First-principles data

O₇Rh₂Tl₂ in Fd3̄m, #227; r2SCAN; largest local moment: 0.50 μB; net magnetization: 0.18 T; Fermi-level spin polarization magnitude: 100 %; energy of the lowest non-ferromagnetic order relative to the ferromagnetic state: 31 meV per magnetic atom
CaNi2O4 in Pbcm; HSE06 (remark: the magnetic order is undecided); largest local moment: 0.90 μB; net magnetization: 0.00 T; energy of the lowest non-ferromagnetic order relative to the ferromagnetic state: 0.0 meV per magnetic atom
Ta2ReCo in Fm-3m; r2SCAN; largest local moment: 1.64 μB; net magnetization: 0.32 T; Fermi-level spin polarization magnitude: 38 %; energy of the lowest non-ferromagnetic order relative to the ferromagnetic state: 26 meV per magnetic atom
Co₂H₃O₇Tc in R3̄, #148; r2SCAN+U+rVV10 (remark: the magnetic order is undecided); largest local moment: 2.60 μB; net magnetization: 0.24 T; energy of the lowest non-ferromagnetic order relative to the ferromagnetic state: -12 meV per magnetic atom
Ni₇Zn₃ in Cmmm, #65; r2SCAN (remark: the magnetic order is undecided); largest local moment: 0.56 μB; net magnetization: 0.27 T; Fermi-level spin polarization magnitude: 52 %; energy of the lowest non-ferromagnetic order relative to the ferromagnetic state: 3 meV per magnetic atom
Li₃Mn₂SiTe₆ in C2, #5; r2SCAN; largest local moment: 4.28 μB; net magnetization: 0.29 T; Fermi-level spin polarization magnitude: 100 %; energy of the lowest non-ferromagnetic order relative to the ferromagnetic state: 34.3 meV per magnetic atom
ScVTe2 in P-3m1; r2SCAN+rVV10; largest local moment: 2.47 μB; net magnetization: 0.30 T; Fermi-level spin polarization magnitude: 32 %; energy of the lowest non-ferromagnetic order relative to the ferromagnetic state: 19 meV per magnetic atom
La5Mo2O12 in C2; r2SCAN+U; largest local moment: 1.04 μB; net magnetization: 0.00 T
B₂Cu₂O₅ in P1̄, #2; r2SCAN+U+rVV10; largest local moment: 0.74 μB; net magnetization: 0.00 T; energy of the lowest non-ferromagnetic order relative to the ferromagnetic state: -12 meV per magnetic atom
BaLa₂NiO₅ in P4̄2₁m, #113; r2SCAN+U; largest local moment: 1.61 μB; net magnetization: 0.00 T; energy of the lowest non-ferromagnetic order relative to the ferromagnetic state: -122 meV per magnetic atom
NbPt2Zn in I4/mmm; r2SCAN (remark: the magnetic order is undecided); largest local moment: 0.37 μB; net magnetization: 0.14 T; Fermi-level spin polarization magnitude: 5 %; energy of the lowest non-ferromagnetic order relative to the ferromagnetic state: 3 meV per magnetic atom
FeNi₂O₆Sb in R3, #146; HSE06; largest local moment: 4.01 μB; net magnetization: 0.00 T; energy of the lowest non-ferromagnetic order relative to the ferromagnetic state: -25 meV per magnetic atom
CsHf₃N₄ in P6̄m2, #187; r2SCAN (remark: the magnetic order is undecided); largest local moment: 0.23 μB; net magnetization: 0.08 T; Fermi-level spin polarization magnitude: 50 %
CsN₁₀Sr₅ in P4/nmm, #129; r2SCAN+rVV10; largest local moment: 0.26 μB; net magnetization: 0.00 T; Fermi-level spin polarization magnitude: 10 %
Ba3Rh2O9 in R-3c; r2SCAN; largest local moment: 1.03 μB; net magnetization: 0.00 T; energy of the lowest non-ferromagnetic order relative to the ferromagnetic state: -73 meV per magnetic atom
FePdTi₂ in Fm3̄m, #225; r2SCAN; largest local moment: 2.13 μB; net magnetization: 0.02 T; Fermi-level spin polarization magnitude: 45 %; energy of the lowest non-ferromagnetic order relative to the ferromagnetic state: 91 meV per magnetic atom
HfO₄Pa in P2/c, #13; r2SCAN; largest local moment: 0.76 μB; net magnetization: 0.00 T; energy of the lowest non-ferromagnetic order relative to the ferromagnetic state: -9 meV per magnetic atom
Co₁₀ThY in P6/mmm, #191; r2SCAN; largest local moment: 1.84 μB; net magnetization: 1.04 T; Fermi-level spin polarization magnitude: 77 %
UPt3 in P63/mmc; PBEsol (remark: the magnetic order is undecided); largest local moment: 1.19 μB; net magnetization: 0.22 T; Fermi-level spin polarization magnitude: 64 %; energy of the lowest non-ferromagnetic order relative to the ferromagnetic state: 2 meV per magnetic atom; vs observed: ordered moment 0.018 μB (for U, at the superconducting transition, by neutron diffraction, on a single crystal)
Ba₁₂O₁₅Ru₂ in C2/m, #12; r2SCAN; largest local moment: 1.45 μB; net magnetization: 0.02 T; Fermi-level spin polarization magnitude: 99 %; energy of the lowest non-ferromagnetic order relative to the ferromagnetic state: -31 meV per magnetic atom
Ag₂O₇Ru₂ in Fd3̄m, #227; r2SCAN; largest local moment: 1.16 μB; net magnetization: 0.15 T; Fermi-level spin polarization magnitude: 12 %; energy of the lowest non-ferromagnetic order relative to the ferromagnetic state: -24 meV per magnetic atom
MnPd₃Te₈ in C2/m, #12; r2SCAN+rVV10 (remark: the magnetic order is undecided); largest local moment: 3.72 μB; net magnetization: 0.00 T; Fermi-level spin polarization magnitude: 0.00 %; energy of the lowest non-ferromagnetic order relative to the ferromagnetic state: -2 meV per magnetic atom
IrLaNd₂ in Pnma, #62; r2SCAN (remark: 4f moments left out); largest local moment: 0.05 μB; net magnetization: 0.05 T; Fermi-level spin polarization magnitude: 9 %
Li31CmPO8Cl15 in P4mm; r2SCAN (remark: the magnetic order is undecided); largest local moment: 6.34 μB; net magnetization: 0.11 T; energy of the lowest non-ferromagnetic order relative to the ferromagnetic state: 0.0 meV per magnetic atom
Mn₂NiPd₅ in Cmmm, #65; r2SCAN; largest local moment: 4.09 μB; net magnetization: 1.06 T; Fermi-level spin polarization magnitude: 58 %; energy of the lowest non-ferromagnetic order relative to the ferromagnetic state: 68 meV per magnetic atom
Ni4Ta7VO24 in P1; r2SCAN+U; largest local moment: 1.71 μB; net magnetization: 0.00 T; energy of the lowest non-ferromagnetic order relative to the ferromagnetic state: -3 meV per magnetic atom
BaFe₂N₄Sr₂ in Immm, #71; r2SCAN; largest local moment: 1.76 μB; net magnetization: 0.00 T; energy of the lowest non-ferromagnetic order relative to the ferromagnetic state: -321 meV per magnetic atom
AsCuNiO₄ in P1̄, #2; r2SCAN+U; largest local moment: 1.71 μB; net magnetization: 0.00 T; energy of the lowest non-ferromagnetic order relative to the ferromagnetic state: -7 meV per magnetic atom
Al₅₉Mo₁₀Ti₁₁ in P2/m, #10; r2SCAN (remark: the magnetic order is undecided); largest local moment: 0.49 μB; net magnetization: 0.01 T; Fermi-level spin polarization magnitude: 5 %; energy of the lowest non-ferromagnetic order relative to the ferromagnetic state: -1 meV per magnetic atom
CsS₆Ta₂Ti in P6̄2m, #189; r2SCAN (remark: the magnetic order is undecided); largest local moment: 0.61 μB; net magnetization: 0.11 T; Fermi-level spin polarization magnitude: 50 %; energy of the lowest non-ferromagnetic order relative to the ferromagnetic state: 0.0 meV per magnetic atom
La₅Sn₃ in P6₃/mcm, #193; r2SCAN; largest local moment: 0.33 μB; net magnetization: 0.12 T; Fermi-level spin polarization magnitude: 63 %; energy of the lowest non-ferromagnetic order relative to the ferromagnetic state: 12 meV per magnetic atom
Ba2V3O8 in Pba2; r2SCAN+U; largest local moment: 0.74 μB; net magnetization: 0.17 T; energy of the lowest non-ferromagnetic order relative to the ferromagnetic state: 2 meV per magnetic atom